Calculated properties

[r²SCAN+U] Ba2NiPdO5 (P2_1/c): energy of formation = -1.87 eV/atom
[r2SCAN] NbSi (Cmcm), no spin: volume = 15.3 Å³/atom
[r2SCAN] BeB2O4 (Pc): energy of formation = -2.67 eV/atom
[r2SCAN] m-Ni4B3, (001) surface plane, no spin: surface energy = 2.11 J/m2
[r²SCAN+U] CuO (Pm-3m): largest atomic moment = 0.51 μB, magnetisation = 0.00 T, size of the spin polarisation at Fermi level = 0.00 %, lead of parallel spins over the best other order = -107 meV per magnetic atom; vs experimental value: CuO (C2/c): ordered moment = 0.65 μB (for Cu)
[AFQMC on cohesion (against r²SCAN)] NaBe4N3 (Cmcm): correction by AFQMC to the cohesive energy = -0.13 eV per atom
[optB86b-vdW] W4Sb2Se8S3 (R3): volume = 24.6 Å³/atom
[r2SCAN] BaFe2Al9 (P6/mmm): bulk modulus = 79 GPa; vs experimental value: bulk modulus = 75 GPa (295 K, synchrotron powder XRD to 7 GPa)
[r²SCAN+rVV10] CdBr2Cl3 (P1), (011) surface: surface energy = 0.19 J/m2
[HSE06] Ba2Sr2MnFeWSbO12 (P4_2): calculated band gap = 1.78 eV
[HSE06] Mo(NH3)4O(OH)·2H2O (Cm): calculated band gap = 1.66 eV
[a learned potential, on a structure that the potential relaxed and DFT didn't] Mg3MoN4 (P-1): volume by a learned potential, on a structure that it relaxed and DFT didn't = 11.32 Å³ per atom, formation energy by a learned potential, on a structure that it relaxed and DFT didn't = -0.773 eV per atom, energy above rivals by a learned potential, on a structure that it relaxed and DFT didn't = 84 meV per atom
[r2SCAN] Ca3Sn (Pm-3m): shear modulus = 31 GPa, Young's modulus = 70 GPa
[r²SCAN+U] Sr3CaFe2Re2O11 (P4/mmm): net moment = 0.00 μB/atom
[r²SCAN+U] BaFe2O4 (R-3m): net moment = 0.36 μB/atom
[r²SCAN+rVV10] AgAu6Zn2Al (P2_1): energy of formation = -0.17 eV/atom
[r²SCAN+rVV10] HgZn4Se5 (I-4): energy of formation = -0.70 eV/atom
[r2SCAN] BaNdCuO2(BO3) (P4bm) (remark: 4f moments left out): net moment = 0.00 μB/atom
[HSE06] zircon-type GdVO4: calculated least direct gap = 4.52 eV
[r²SCAN+rVV10] AsF5 (I4/m): net moment = 0.00 μB/atom
[r2SCAN] PbAl2O4 (Ama2): calculated band gap = 4.48 eV
[r²SCAN+rVV10] SiO (Pmna): net moment = 0.00 μB/atom
[r²SCAN+rVV10] SiTeS (I2_12_12_1): energy of formation = -0.37 eV/atom
[r²SCAN+rVV10] SnSe3 (Pnma): calculated band gap = 0.00 eV
[r2SCAN] NaCa2Se (P4/nmm): energy of formation = -1.12 eV/atom
[r2SCAN] VCrGaN (Pnma), (102) surface: surface energy = 1.68 J/m2
[r2SCAN] Ga2SiN3 (P-3m1): volume = 11.6 Å³/atom
[r2SCAN] La2YRuO6 (P2_1/c): calculated band gap = 0.57 eV
[r²SCAN+rVV10] MoNSeO7 (P-1): volume = 13.7 Å³/atom
[r2SCAN] Ti3MnFe2N (Fd-3m), (110) surface plane: surface energy = 2.42 J/m2
[r2SCAN] Ti2MoCo4Al (P4/mmm), (100) surface plane: surface energy = 2.50 J/m2
[r²SCAN+rVV10] AgInO(AsO4) (C2/m): volume = 14.7 Å³/atom